Simulation summary

Calculations on the ZrCoGe(001) surface in Pnma (7.1 Å thick layer) with SOGGA (remark: doubtful: it includes the strain energy of another functional's geometry) yield a surface energy of 2.74 J/m2.

Calculations on Al substituting for Si in Ti4Si2CN in P-3m1 (1 in 8) with DFT-HSE06 (remark: doubtful: it includes the strain energy of another functional's geometry) yield a substitution energy of 0.15 eV.

Calculations on a neutral interstitial oxygen atom (O_{i}) in Sc6MnAs2 in P-62m (27-atom supercell, referenced to the pure elements) with r2SCAN+rVV10 yield a formation energy of -5.60 eV.

Calculations on CaInGaF6 in P312 with SevenNet-0 (machine-learned potential) yield a bulk modulus of 31 GPa.

Calculations on the Ba2Si3O8(001) surface in P21/c (13.9 Å thick layer) with DFT-HSE06 yield a mean distance to the nearest neighbour of 1.750 Å, a distance between the film's outermost nuclei of 12.88 Å and a shortest distance between two atoms of 1.539 Å.

With DFT-r2SCAN, we obtain for TiSi2C3 in Cm a calculated widest gap near the Fermi level of 1.774 eV and a calculated gap between filled and empty levels of 1.774 eV.

In experiments on undoped CaCd2P2 (P-3m1), the band gap is 1.58 eV (powder, photoluminescence). With DFT-PBEsol, we obtain for phosphorus-site sulfur (SP) in CaCd2P2 in P-3m1 (S doping level: 16.7%) a calculated widest gap near the Fermi level of 0.701 eV and a calculated gap between filled and empty levels of 0.000 eV.

Calculations on a neutral interstitial boron atom (B_{i}) in LaYSbO2 in I4mm (25 atoms per supercell) with MVS yield a density of states within about 0.4 eV of the Fermi level of 0.031 states/eV per atom.

Calculations on a neutral cobalt vacancy defect (VCo) in W6IrCo in Pm-3 (32 atoms per supercell) with DFT-PBEsol yield a density of states within about 0.4 eV of the Fermi level of 1.053 states/eV per atom, a net spin moment of the cell of 0.000 μB and a largest spin moment on one atom of 0.000 μB.

Calculations on Cs2RbScAt6 in Fm-3m with B3LYP yield a calculated widest gap near the Fermi level of 3.414 eV and a calculated gap between filled and empty levels of 3.414 eV.

With MS2, we obtain for BaSrLaFeO6 in F-43m (remark: not the ground state) a magnetic moment of 0.30 μB/atom.

Calculations on the TiFe2Co5(100) surface in I4/mmm (7.7 Å thick layer) with DFT-r2SCAN (remark: doubtful) yield a work function of 4.72 eV.

Calculations on TiPtCoCu in P21/m with HSE12s yield a calculated band gap of 0.00 eV.

With DFT-PBEsol, we obtain for a neutral aluminum vacancy defect (VAl) (site 3 of 3) in Ba2Ag3InAl4 in P-4m2 (30-atom supercell, referenced to the pure elements) a formation energy of 0.72 eV.

With r2SCAN+rVV10, we obtain for the RuIr(10-10) surface in P-3m1 (4.7 Å thick layer) a density of states within about 0.2 eV of the Fermi level of 1.021 states/eV per atom.

Experimentally, bulk As2SSe2 (amorphous) has an optical gap of 1.62 eV (298 K, glass; edge at 15% transmission, 0.178 cm thick (absorption about 8 cm-1), optical transmission). With rev-vdW-DF2, we obtain for a two-dimensional crystal of As2SSe2 in R-3m (3L) a calculated band gap of 0.51 eV.

With DFT-PBEsol, we obtain for a neutral vanadium-on-phosphorus antisite (9-fold site) in VNiP in P-62m (27 atoms per supercell) a density of states within about 0.4 eV of the Fermi level of 0.977 states/eV per atom.

With r2SCAN+rVV10, we obtain for the La4YSe5(110) surface in I4/mmm (8.9 Å thick layer) a calculated band gap of 0.00 eV.

With optPBE-vdW, we obtain for YAu3 in Pmmn a formation energy of -0.77 eV/atom.

Calculations on the SrS2(010) surface in C2/c (6.7 Å thick layer) with DFT-PBEsol yield an ionization potential of 3.96 eV.

Calculations on the (110) surface of Ba2Hf3O8 in C2/m (5.7 Å film) with DFT-PBEsol yield a calculated band gap of 3.29 eV.

With DFT-HSE06, we obtain for the Au3Al2(100) surface in Pnma (17.9 Å thick layer) a calculated band gap of 0.00 eV.

Calculations on a (001)-oriented slab of CaTiF6 (about 8 Å thick, with hydrogen in place of the outermost fluorine) with DFT-PBEsol yield an ionization potential of 6.80 eV.

With DFT-r2SCAN, we obtain for Fe5Ni in P-1 a density of states within about 0.4 eV of the Fermi level of 0.584 states/eV per atom, a spin polarisation near the Fermi level of -55.88 %, a shear modulus (Hill average) of 74.34 GPa, a Young's modulus (Hill average) of 196.6 GPa, a largest spin moment on one atom of 2.913 μB and a Poisson's ratio (Hill average) of 0.323.

With DFT-PBEsol, we obtain for the Zr2TaGe2(100) surface in P4/mbm (10.4 Å thick layer) a work function of 3.88 eV.

With r2SCAN+rVV10, we obtain for a neutral rubidium vacancy defect (VRb) (10-fold site) in Rb5CoTeO2 in P4/mmm (36 atoms per supercell) a net spin moment of the cell of 9 μB and a largest spin moment on one atom of 1.911 μB.

Calculations on the Ta7Ir6(10-11) surface in R-3m (13.4 Å thick layer) with r2SCAN+SOC yield a work function of 4.57 eV.

Calculations on a neutral La interstitial in La4GeP2Se in P2/m (32-atom cell) with DFT-PBEsol yield a density of states within about 0.4 eV of the Fermi level of 0.353 states/eV per atom.

Calculations on a neutral Ag-on-In antisite in AgInGa2 in P4/mmm (32-atom cell) with HISS yield a density of states within about 0.4 eV of the Fermi level of 0.328 states/eV per atom.

Calculations on the Fe2Nb2O7(110) surface in C2/m (10.0 Å thick layer) with r2SCAN+rVV10 yield an ionization potential of 4.77 eV.

Calculations on the AlSnS2(100) surface in I4/mcm (3.9 Å thick layer) with DFT-HSE06 yield a work function of 4.98 eV.

Calculations on CdHg4S2Se3 in Cm with Stillinger-Weber (force field) yield a volume of 26.8 Å³/atom.